{"formula": "orthorhombic ordered MoSe1.5Te0.5", "sg": "Pmm2", "case": "-2.25% isotropic strain within the (010) plane", "xc": "LDA", "remark": "doubtful", "effective mass of electrons [m0]": 0.66}
{"formula": "TaNb2VO10", "sg": "Pm", "case": "-1.5% uniaxial strain along [100]", "xc": "PBEsol", "average volume per atom [Å3/atom]": 13.2}
{"formula": "Al5As4Sb", "sg": "R3m", "case": "on the lattice of Ga5As4Sb", "xc": "PBE", "calculated E_gap [eV]": 0.61}
{"formula": "anatase TiO2", "case": "-1.5% isotropic strain within the (001) plane", "xc": "PBEsol", "lowest zone-center optical phonon frequency (negative if imaginary) [1/cm]": 149.9, "ε_∞ (isotropic average)": 6.647, "zero-frequency electronic refractive index (directional average)": 2.578, "optical birefringence (extraordinary minus ordinary)": -0.125, "measured": "unstrained TiO2 (anatase, I41/amd): electronic permittivity 6.25 (at 600 nm), refractive index 2.5612 (at 589.3 nm), size of the birefringence 0.0732 (at 589 nm, 298 K)"}
{"formula": "B2 NiAl", "case": "-0.75% isotropic strain within the (111) plane", "xc": "PBE", "average volume per atom [Å3/atom]": 12.0, "measured": "unstrained NiAl (Pm-3m): volume 11.96 Å³/atom (diffraction)"}
{"formula": "cubic Ba2TiPbO6", "sg": "Fm-3m", "xc": "revTPSS", "remark": "doubtful: it includes the strain energy of another functional's geometry", "formation energy per atom [eV/atom]": -2.45}
{"formula": "orthorhombic Ag3Co", "sg": "Imm2", "xc": "WC", "net spin moment [μB per atom]": 0.43}
{"formula": "orthorhombic ordered NbW0.5Mo0.5S4", "sg": "Pmm2", "xc": "r2SCAN+D3(BJ)", "a [Å]": 3.258, "b-axis lattice constant [Å]": 12.18, "c [Å]": 5.652, "mass density [g/cm³]": 5.347, "average nearest-neighbor distance [Å]": 2.417, "shortest center-to-vertex distance in the W coordination polyhedron [Å]": 2.404}
{"formula": "NdAl2BO6", "sg": "R32", "xc": "PBEsol", "remark": "not the ground state", "net spin moment [μB per atom]": 0.30}
{"formula": "tetragonal GeGa2Te4", "sg": "I-4m2", "xc": "MACE-MPA-0 (machine-learned potential)", "average volume per atom [Å3/atom]": 28.1}
{"formula": "LaAlO3", "sg": "P3m1", "xc": "r2SCAN", "effective mass of electrons [m0]": 0.60}
{"formula": "Sr2RuTiO6", "sg": "P4/mmm", "xc": "PBE", "formation energy per atom [eV/atom]": -2.49}
{"formula": "Ba3MnSb3", "sg": "Cmce", "xc": "PBE", "a [Å]": 21.20, "b-axis lattice constant [Å]": 7.233, "c [Å]": 14.23}
{"formula": "tetragonal Sr2HfNbO6", "sg": "P4/mmm", "xc": "PBEsol", "formation energy per atom [eV/atom]": -3.13}
{"formula": "tetragonal MgZn3Bi2S", "sg": "P4/mmm", "xc": "r2SCAN", "DOS within ~0.2 eV of E_F [states/eV per atom]": 0.336}
{"formula": "SnSi7", "sg": "Pm", "case": "+1.5% biaxial strain in the (100) plane, other dimensions held", "xc": "PET-OMat-S (machine-learned potential)", "remark": "without LO-TO splitting", "highest Γ-point phonon frequency [1/cm]": 475}
{"formula": "tetragonal RuCoSi4", "sg": "P4/mmm", "xc": "AM05", "formation energy per atom [eV/atom]": -0.47}
{"formula": "CuCo2P2I2", "sg": "F-43m", "case": "on the lattice of CuRh2P2I2", "xc": "PBE", "average nearest-neighbor distance [Å]": 2.374, "mean distance between the cobalt site and the 3 closest atoms [Å]": 2.213}
{"formula": "Li3OCl", "sg": "Pm-3m", "xc": "HSE06@PBE", "calculated smallest direct gap [eV]": 6.494}
{"formula": "trigonal ordered Sn0.375Ge0.375Si0.25", "sg": "P3m1", "xc": "PET-MAD-S 1.6 (machine-learned potential)", "formation energy per atom [eV/atom]": 0.09}
{"formula": "cubic ReCoCuPb", "sg": "F-43m", "case": "constrained to the MnCoCuPb lattice", "xc": "WC", "net spin moment [μB per atom]": 0.61}
{"formula": "orthorhombic Pb3ZrTi2O9", "sg": "Cmmm", "xc": "revPBE", "directional harmonic mean hole mass ⟨1/m_h*⟩⁻¹ [m0]": 0.524}
{"formula": "rock-salt LiBr", "sg": "Fm-3m", "case": "at 15 GPa", "xc": "RPBE", "calculated E_gap [eV]": 5.88, "measured": "LiBr (NaCl structure, Fm-3m) at ambient pressure: band gap 7.95 eV"}
{"formula": "tetragonal BaTiO3", "case": "+0.75% isotropic strain within the (001) plane", "xc": "HSE06", "calculated E_gap [eV]": 3.29, "measured": "unstrained BaTiO3 (perovskite, P4mm): band gap 3.3 eV (approximate)"}
{"formula": "tetragonal Co3Pt2Cu3", "sg": "P4mm", "case": "-1% isotropic strain within the (001) plane", "xc": "PBEsol", "net spin moment [μB per atom]": 0.70}
{"formula": "trigonal Al3PAs2", "sg": "P3m1", "xc": "WC", "transverse sound velocity v_t of the polycrystalline aggregate [km s⁻¹]": 3.555, "θ_D from elastic constants [K]": 419.9}
{"formula": "monoclinic YGa2N3", "sg": "Cm", "case": "5 GPa", "xc": "PBEsol", "largest Ga–ligand distance in the first coordination shell [Å]": 2.056, "(V − V_0)/V_0 [%]": -3.347}
{"formula": "tetragonal ordered BaZr0.5Ti0.5O3", "sg": "P4/mmm", "case": "8 GPa", "xc": "r2SCAN", "effective mass of electrons [m0]": 0.63}
{"formula": "trigonal HfGeS3Se", "sg": "P3m1", "xc": "PET-MAD-S 1.6+D3(BJ) (machine-learned potential)", "average volume per atom [Å3/atom]": 21.8}
{"formula": "GaAlN2", "sg": "P3m1", "xc": "SevenNet-0 (machine-learned potential)", "Voigt–Reuss–Hill shear modulus [GPa]": 97.13, "E_Hill [GPa]": 249.0, "C11 [GPa]": 332.9, "C12 [GPa]": 144.8, "C13 [GPa]": 105.2, "C33 [GPa]": 338.4}
{"formula": "Ni2AsI", "case": "sheet", "xc": "PW91", "calculated E_gap [eV]": 0.00}
{"formula": "trigonal AuInAsBr", "sg": "P3m1", "case": "constrained to the AuInAsI lattice", "xc": "PBEsol+D3", "calculated E_gap [eV]": 0.00}